Simulation summary

We ran r²SCAN+U+rVV10 on MnO$_7$Se$_2$ in #147 and found that its ΔE$_f$ is -0.99 eV per atom.

We ran r²SCAN+U on O$_5$TaW in #15 and found that its bulk modulus B$_0$ is 226 GPa.

We ran r2SCAN on InO$_6$ScSnZn in #146 and found that its ρ$_{calc}$ is 6.20 g/cm^3, its decomposition energy (negative if stable) is 51 meV/atom and its cohesion energy is 5.08 eV per atom.

When Sr11InSb9 in Iba2 is calculated with r²SCAN+rVV10, the magnetic moment per atom is 0.00 μB/atom.

We ran r2SCAN on Co$_2$HfTa$_3$ in #42 and found that its ΔE$_f$ is -0.16 eV per atom.

When As$_{23}$MoSe$_{24}$Te$_{24}$ in #1 is calculated with r²SCAN+rVV10, the V/N is 28.7 Å³/atom.

When ordered Hg$_{0.375}$Zn$_{0.625}$SnP$_2$ in #5 is calculated with r²SCAN+rVV10, the hydrogenic donor ionization energy E$_D$ is 4.5 meV, the donor Bohr radius is 109.6 Å and the static permittivity ε$_s$ in the screened Coulomb potential of a point charge is 14.5.

When BeSiN2 in Pca21 is calculated with GW (G₀W₀@r²SCAN), the calculated band-gap energy is 6.67 eV.

We ran r²SCAN+U on Cu3CdO4 in Pm-3n and found that its modulus of rigidity is 52 GPa and its Young's modulus (Y) is 143 GPa.

When I$_{19}$IrLi$_2$O$_{14}$Y$_{14}$ in #2 is calculated with r2SCAN, the ρ$_{calc}$ is 5.16 g/cm^3, the decomposition energy (negative if stable) is 52 meV/atom and the cohesion energy is 5.24 eV per atom.

When orthorhombic SrSnO3 in Pnma is calculated with the study of doping limits (r²SCAN, against HSE06's band edges), the p-type dopability limit above the valence band edge is 0.83 eV and the depth of the n-type pinning level below the bottom of the conduction band is -1.04 eV.

We ran derived from HSE06, and from the study of self-trapping (r²SCAN, with the carrier's self-interaction removed), with any spin-orbit correction on Cu$_4$Mo$_5$O$_{17}$ in #2 and found that its calculated separation of the self-trapped hole level from the CBM (any SOC correction included in the gap) is 1.79 eV.

When ThRuTe in F-43m is calculated with r2SCAN, the V/N is 24.9 Å³/atom.

When CaN$_2$OZr$_2$ in #139 is calculated with r2SCAN, the modulus of rigidity is 137 GPa and the Young's modulus (Y) is 333 GPa.

Experimentally, O7Y2Zr2 (Fm-3m) has a formation enthalpy of -985.18 kcal/mol, or -3.8838 eV/atom (298 K). When pyrochlore O$_7$Y$_2$Zr$_2$ is calculated with PBEsol, the ΔE$_f$ is -3.55 eV per atom.

We ran r²SCAN+rVV10 on F$_2$O$_4$PbS in #14 and found that its modulus of rigidity is 22 GPa and its Young's modulus (Y) is 57 GPa.

When a (11-21) slab of hexagonal CoNiP in #189 is calculated with r2SCAN, the adsorption energy of the undissociated H$_2$O molecule with the r²SCAN meta-GGA is -0.80 eV.

We ran r2SCAN on Ba26YO26N in P-3m1 and found that its ΔE$_f$ is -2.70 eV per atom.

When Li$_3$O$_6$SbZn$_2$ in #12 is calculated with r²SCAN+rVV10, the calculated band-gap energy is 3.35 eV.

Experiment gives Pd2Ta (Immm) a volume of 15.36 Å³/atom (diffraction). We ran r2SCAN on Pd$_2$Ta in #63 and found that its V/N is 15.7 Å³/atom.

When CuTh2Nb3O12 in C2/c is calculated with r2SCAN, the magnetic moment per atom is 0.00 μB/atom.

When Li$_2$O$_5$Si$_2$ in #37 is calculated with HSE06, the calculated minimum direct band gap is 7.24 eV.

When InScSe$_3$ in #160 is calculated with HSE06, the calculated band-gap energy is 1.81 eV.

We ran r²SCAN+rVV10 on KNO$_3$ in #166 and found that its magnetic moment per atom is 0.00 μB/atom.